Formula, Space group, Case, Functional, Remark, Volume [Å³/atom], observed
Mg2PAs3, Cmc21, -, DFT (r2SCAN), -, 24.4, -
AgInS₂, No. 115, -, DFT (LDA), -, 23.0, AgInS2 (R-3m): volume = 19.76 Å³/atom (diffraction)
CdSiN₂, No. 122, -, HISS, -, 11.5, -
NbW₄Mo, No. 12, -, hybrid DFT (HSE06), -, 16.0, -
Zn4RhCu, I4/mmm, -, DFT (r2SCAN), -, 16.1, -
Ba₃AlO₅, No. 140, -, MACE-MPA-0 (machine-learned potential), -, 17.7, -
MnNi₂, No. 12, -, SevenNet-0 (machine-learned potential), not the ground state, 11.6, -
Ni2AuCd, P4/mmm, -, DFT (LDA), -, 13.6, -
ordered Al₂Se₀.₅S₂.₅, No. 8, -, PET-MAD-S 1.6+D3(BJ) (machine-learned potential), -, 20.1, -
Co₆Zn₃Si₂Ge, No. 65, +2% biaxial strain in the (001) plane, DFT (r2SCAN), -, 11.2, -
K2InBiIBr5, P1, -, DFT-PBEsol, -, 38.8, -
Li₂AgBiBr₆, No. 146, +3% biaxial strain in the (0001) plane, r2SCAN+D3(BJ), -, 27.6, -
NbRhCu₄, No. 216, at 9 GPa, DFT (LDA), -, 11.7, -
Cd3Hg3S4Se2, P3m1, -, DFT-PBEsol, -, 26.2, -
NiAs-type MgSe, P63/mmc, -, PBEsol+D4, -, 19.9, -
Ga₃B₂As₅, No. 160, -, SevenNet-l3i5 (machine-learned potential), -, 19.4, -
Cs₂ZnF₅, No. 123, +2% biaxial strain in the (001) plane, MACE-MPA-0 (machine-learned potential), -, 25.6, -
ZrNi₂Si₂, No. 139, +2.4% biaxial strain in the (001) plane, DFT (r2SCAN), -, 13.9, unstrained ZrNi2Si2 (I4/mmm): volume = 13.61 Å³/atom (diffraction)
In5GaN2P2As2, P1, -, hybrid DFT (HSE06), -, 21.6, -
AcInTe₂, No. 11, -, DFT (r2SCAN), -, 34.3, -
Nb₂FePtSn₂, No. 122, -3% biaxial strain in the (100) plane, DFT (r2SCAN), -, 18.3, -
Bi3SbSe2Te4, R3m, -0.75% uniaxial strain along [1-100], PET-OMat-S+D3(BJ) (machine-learned potential), -, 31.4, -
AuAlO₂, No. 33, -, MACE-MPA-0 (machine-learned potential), -, 14.4, -
CaCd₂ZnSe₄, No. 160, -, MS0, -, 29.0, -
Pb₂HfZrO₆, No. 44, -, DFT-PBEsol, -, 15.1, -
Cu2MnZrSe4, Fmm2, -, DFT (r2SCAN), -, 23.6, -
Ca2RhAgN, P4/mmm, -, r2SCAN+D3(BJ)-ATM, -, 18.9, -
VMo₂B₂, No. 127, -, r2SCAN-L, -, 10.9, -
Ca₈SnGeP₂, No. 139, at 1 GPa, MS-PBEl, -, 30.0, -
ScSbO₃, No. 160, -, LAK, -, 15.2, -
Rb3KI4, Cmmm, -, DFT-PBEsol, -, 47.1, -
WTaMoRu, P4mm, -, SevenNet-l3i5 (machine-learned potential), -, 16.1, -